Calculated properties

HSE06 gives KNa7Be4I16 (space group Pm) a calculated band-gap energy (incl. SOC) of 4.11 eV.

r2SCAN's bands with HSE06's correction to the gap (with spin-orbit coupling) predicts that LiGaO2 (space group I-42d) (temperature: 300, carriers: electrons, doping: 19) has a calculated band-gap energy (incl. SOC) of 5.07 eV. Measurements on LiGaO2 (Pna21) find a band gap of 5.2 eV.

derived from HSE06 and from r2SCAN's bands fitted to HSE06's (with spin-orbit coupling) gives Ba2Mg2GeN4 (space group Ibam) (temperature: 300, bands: hse06, carriers: electrons, doping: 19) a calculated band-gap energy (incl. SOC) of 2.90 eV.

derived from HSE06+D3 and from r2SCAN's bands fitted to HSE06's (with spin-orbit coupling) gives ZrSeS (space group P3m1) (temperature: 300, bands: hse06, carriers: electrons, doping: 19) a calculated band-gap energy (incl. SOC) of 0.95 eV. Measurements on ZrSeS (alloy, P-3m1) find a band gap of 1.32 eV (optical absorption).

derived from HSE06 and from r2SCAN's bands fitted to HSE06's (with spin-orbit coupling) predicts that BeICl (space group P42/nmc) (temperature: 300, bands: hse06, carriers: holes, doping: 19) has a calculated band-gap energy (incl. SOC) of 4.19 eV.

derived from HSE06 and from r2SCAN's bands with HSE06's correction to the gap (with spin-orbit coupling) predicts that chalcopyrite ZnSiN2 (temperature: 300, carriers: electrons, doping: 19) has a calculated band-gap energy (incl. SOC) of 4.59 eV.

derived from HSE06 and from r2SCAN's bands with HSE06's correction to the gap (with spin-orbit coupling) gives AgTmTe2 (space group P-3m1) (remark: 4f levels left out) a calculated band-gap energy (incl. SOC) of 0.91 eV.

derived from HSE06 and from r2SCAN's bands fitted to HSE06's (with spin-orbit coupling) predicts that rock salt BaTe (temperature: 300, bands: hse06, carriers: electrons, doping: 19) has a calculated band-gap energy (incl. SOC) of 2.01 eV.

r2SCAN's bands with HSE06's correction to the gap (with spin-orbit coupling) gives Na3YIn2O6 (space group C2/m) (temperature: 300, carriers: electrons, doping: 19) a calculated band-gap energy (incl. SOC) of 4.06 eV.

HSE06 (with r2SCAN's spin-orbit coupling added) predicts that Hg3Ta2O2F8 (space group P1) (gap: HSE06, wavelength: 589, thickness: 500) has a calculated band-gap energy (incl. SOC) of 2.23 eV and a calculated difference between the minimum direct and fundamental band gaps including spin–orbit coupling of 0.04 eV.

derived from HSE06 and from r2SCAN's bands with HSE06's correction to the gap (with spin-orbit coupling) predicts that CuAlSeS (space group Pmm2) (temperature: 300, carriers: holes, doping: 19) has a calculated band-gap energy (incl. SOC) of 2.19 eV.

derived from HSE06 and from r2SCAN's bands with HSE06's correction to the gap (with spin-orbit coupling) predicts that YHI2 (space group P63/mmc) has a calculated band-gap energy (incl. SOC) of 3.50 eV.